Simulation summary

Calculations on monoclinic Ni₅Co₄Fe₃ in P2/m (+4.5% shear, axes [001] and [010]) with GGA-PBEsol yield a density of states within about 0.4 eV of the Fermi level of 0.919 states/eV per atom, a spin polarisation near the Fermi level of -42.06 %, a largest spin moment on one atom of 2.651 μB, an energy relative to the unstrained cell of 11.76 meV/atom and a shear stress of 7.874 GPa.
With GGA-PBEsol, we obtain for Pb2Si4C3Ge3 in P3m1 a density of states within about 0.4 eV of the Fermi level of 0.134 states/eV per atom.
With DFT-LDA, we obtain for trigonal GeZnO₂ in P3m1 (at 10 GPa) (remark: doubtful) a density of states within about 0.4 eV of the Fermi level of 0.186 states/eV per atom.
Calculations on tetragonal FeSrCO₂ in P4/mmm (ferromagnetic (100) planes stacked antiferromagnetically) with GGA-PBE yield a density of states within about 0.4 eV of the Fermi level of 0.452 states/eV per atom, a largest spin moment on one atom of 1.810 μB and an energy relative to the ferromagnetic start of 69.86 meV per Fe atom.
Calculations on orthorhombic CuCa₂ in Pnma with GGA-PBE yield a density of states within about 0.4 eV of the Fermi level of 0.770 states/eV per atom.
With GGA-PBE, we obtain for tetragonal Fe₂Sb in P4/nmm (remark: not the ground state) a density of states within about 0.4 eV of the Fermi level of 1.380 states/eV per atom and a largest spin moment on one atom of 2.355 μB.
Calculations on hexagonal ordered Ta₀.₅Nb₀.₅N in P6̄2m (+1.5% shear, axes [11̄00] and [0001]) with GGA-PBE yield a density of states within about 0.4 eV of the Fermi level of 0.088 states/eV per atom, an energy relative to the unstrained cell of 1.732 meV/atom and a shear stress of 3.374 GPa.
Calculations on TaGeSi in Pmc21 with GGA-PBEsol yield a density of states within about 0.4 eV of the Fermi level of 0.419 states/eV per atom.
With BLYP, we obtain for monoclinic Sn₃CuAu₂ in C2/m a density of states within about 0.4 eV of the Fermi level of 0.414 states/eV per atom.
Calculations on orthorhombic PtIrSi₂ in Pmm2 with rSCAN yield a density of states within about 0.4 eV of the Fermi level of 0.318 states/eV per atom.
Calculations on daubréelite (iron chromium sulfide) with GGA-PBE yield a density of states within about 0.4 eV of the Fermi level of 0.461 states/eV per atom, a spin polarisation near the Fermi level of 88.74 % and a largest spin moment on one atom of 3.040 μB. In experiments on FeCr2S4 (Fd-3m), the ordered moment is 4.2 μB (for Fe, at 4.2 K, by neutron diffraction, on a powder).
With GGA-PBE, we obtain for Hf3O in P312 a density of states within about 0.4 eV of the Fermi level of 0.456 states/eV per atom.
Calculations on orthorhombic VInO₃ in Pnma with GGA-PBEsol yield a density of states within about 0.4 eV of the Fermi level of 0.490 states/eV per atom, a spin polarisation near the Fermi level of 93.32 % and a largest spin moment on one atom of 1.421 μB.
With DFT-LDA, we obtain for monoclinic Mo₅WN₆ in C2/m a density of states within about 0.4 eV of the Fermi level of 0.484 states/eV per atom.
With GGA-PBE, we obtain for TaNbC2 in P-6 (at 8 GPa) a density of states within about 0.4 eV of the Fermi level of 0.558 states/eV per atom.
Calculations on hexagonal WNbTaC₃ in P6̄ with GGA-PBE (remark: doubtful) yield a density of states within about 0.4 eV of the Fermi level of 0.462 states/eV per atom.
Calculations on orthorhombic hafnium monosilicide in Pnma (in the TiSi lattice) with r2SCAN meta-GGA yield a density of states within about 0.4 eV of the Fermi level of 0.204 states/eV per atom.
Calculations on trigonal Si₂CGe in P3m1 ((0001) biaxial strain, ε = +1%) with GGA-PBEsol yield a density of states within about 0.4 eV of the Fermi level of 0.177 states/eV per atom, an energy relative to the unstrained cell of 1.927 meV/atom and a mean in-plane stress, positive in tension of 2.204 GPa.
With r2SCAN meta-GGA, we obtain for monoclinic W₂ZrHfS₈ in C2/m a density of states within about 0.4 eV of the Fermi level of 0.460 states/eV per atom.
With DFT-LDA, we obtain for Ba4Sb3 in I-43d (remark: doubtful) a density of states within about 0.4 eV of the Fermi level of 0.627 states/eV per atom.
With GGA-PBE, we obtain for orthorhombic Ir₃TaO₈ in Cmmm a density of states within about 0.4 eV of the Fermi level of 0.347 states/eV per atom.
Calculations on tetragonal PdFe₂Ru in P4/mmm ((001) biaxial strain, ε = -0.8%) with GGA-PBE (remark: doubtful) yield a density of states within about 0.4 eV of the Fermi level of 1.236 states/eV per atom, a largest spin moment on one atom of 2.978 μB, an energy relative to the unstrained cell of 1.135 meV/atom and a mean in-plane stress, positive in tension of -1.346 GPa.
Calculations on rhombohedral Co₈NbTi₃ in R3m with GGA-PBEsol yield a density of states within about 0.4 eV of the Fermi level of 1.411 states/eV per atom.
Calculations on monoclinic ReMo₃S₄Se₄ in Pm ((001) biaxial strain, ε = +1.2%) with DFT-LDA yield a density of states within about 0.4 eV of the Fermi level of 0.269 states/eV per atom.